Formula; Symmetry; Case; Functional; Calculated band gap [eV]; experiment
Sc2In2Al3N7; R3m, No. 160; -; DFT (LDA); 0.8; -
Ba2CuO2Te; P4/mmm, No. 123; -; DFT-PBE; 0.0; -
PbSn2SSe2; P-3m1, No. 164; -1.2% isotropic strain within the (11-20) plane; DFT-PBE; 0.0; -
Cs2Te (caesium telluride); Fm-3m, No. 225; -; DFT-PBE; 1.8; Cs2Te (Pnma): band gap = 3.2 eV (p-type)
SiGe3; P3m1, No. 156; -; PBEsol+SOC; 0.0; -
Ba2AlTaO6 (barium aluminum tantalate); P4/mmm, No. 123; +2% isotropic strain within the (100) plane; HSE06@PBE; 2.9; -
Sn4S5Se3; Cm; -3.6% uniaxial strain along [010], other dimensions held; HSE06@PBE; 0.9; unstrained SnS1.25Se0.75 (alloy, P-3m1): optical gap = 1.71 eV (300 K, piezoreflectance)
Hf3ZrO8; P-42m; -2.4% biaxial strain in the (001) plane; HSE06@PBE; 6.4; -
GaAl4BN6; P3m1, No. 156; -; DFT-HSE06; 4.8; -
MgZn3O4; Amm2; -3.6% uniaxial strain along [010]; HSE06@PBE; 2.9; Mg0.25Zn0.75O (alloy, wurtzite, P63mc): band gap = 3.8 eV (film, 300 K, optical absorption)
wurtzite magnesium telluride; -; -2.4% isotropic strain within the (0001) plane; rSCAN; 3.1; unstrained MgTe (β, wurtzite, P63mc): band gap = 3.49 eV (direct)
ScGa4Al3N8; Pm, No. 6; -; PBE0; 4.7; -